{"formula": "MnZnS2", "sg": "P4/mmm", "xc": "hybrid DFT (HSE06)", "net magnetic moment [μB per atom]": 1.24}
{"formula": "vanadyl molybdate", "sg": "P4/n", "xc": "rVV10", "net magnetic moment [μB per atom]": 0.14}
{"formula": "(110) Ru2FePb surface", "sg": "Fm-3m", "case": "t_film = 11.0 Å", "xc": "DFT (PBE)", "net magnetic moment [μB per atom]": 0.99}
{"formula": "CaCo2As2", "case": "(101) thin film, roughly 11 angstroms thick, using the ordered phase's crystallographic axes, outermost arsenic atoms replaced by phosphorus", "xc": "DFT (PBE)", "net magnetic moment [μB per atom]": 0.11}
{"formula": "manganese dioxide", "case": "(100) thin film, ~9 Å thick, outermost O replaced by S", "xc": "DFT-LDA", "net magnetic moment [μB per atom]": 0.97}
{"formula": "(010) Fe3Co surface", "sg": "Cmmm", "case": "t_film = 4.0 Å", "xc": "DFT (PBE)", "net magnetic moment [μB per atom]": 2.49}
{"formula": "LaMnSi", "sg": "P4/nmm", "case": "(100) surface, 8.0 Å film", "xc": "DFT (PBEsol)", "net magnetic moment [μB per atom]": 0.36}
{"formula": "L10 NiFe", "xc": "DFT (PBE)", "net magnetic moment [μB per atom]": 1.62, "experiment": "Fe0.5Ni0.5 (alloy, Fm-3m): saturation moment per atom = 1.69 μB (experimental value quoted from Swartzendruber et al.)"}
{"formula": "CoCu", "sg": "P-6m2", "xc": "vdW-DF-cx", "net magnetic moment [μB per atom]": 0.81}
{"formula": "CoNiCu", "case": "(100) thin film, thickness ≈ 12 Å, indexed as {0001} in the underlying hexagonal cell", "xc": "DFT (r2SCAN)", "net magnetic moment [μB per atom]": 0.81}
{"formula": "TiGaO3", "sg": "R3c", "xc": "DFT (PBE)", "net magnetic moment [μB per atom]": 0.20}
{"formula": "(100) LaCuCoGe2 surface", "sg": "I-4m2", "case": "t_film = 8.3 Å", "xc": "DFT (PBEsol)", "net magnetic moment [μB per atom]": 0.05}
{"formula": "CoNi2", "case": "(0001) thin film, slab thickness ca. 12 Å, Miller indices {111} in the underlying cubic lattice, Cu substitution at the outermost Ni positions", "xc": "optB88-vdW", "net magnetic moment [μB per atom]": 0.73}
{"formula": "Co2Pd2Ag5Sn3", "sg": "P3m1", "xc": "DFT (PBE)", "net magnetic moment [μB per atom]": 0.25}
{"formula": "CoNiSi2", "sg": "Pmm2", "case": "(110) surface, 8.6 Å film", "xc": "DFT (r2SCAN)", "net magnetic moment [μB per atom]": 0.12}
{"formula": "(110) MoOS surface", "sg": "F-43m", "case": "t_film = 5.9 Å", "xc": "DFT (PBE)", "remark": "doubtful: the cells may differ in a second way, such as a distortion that only some of them made, so their differences needn't come from the stated change", "net magnetic moment [μB per atom]": 0.56}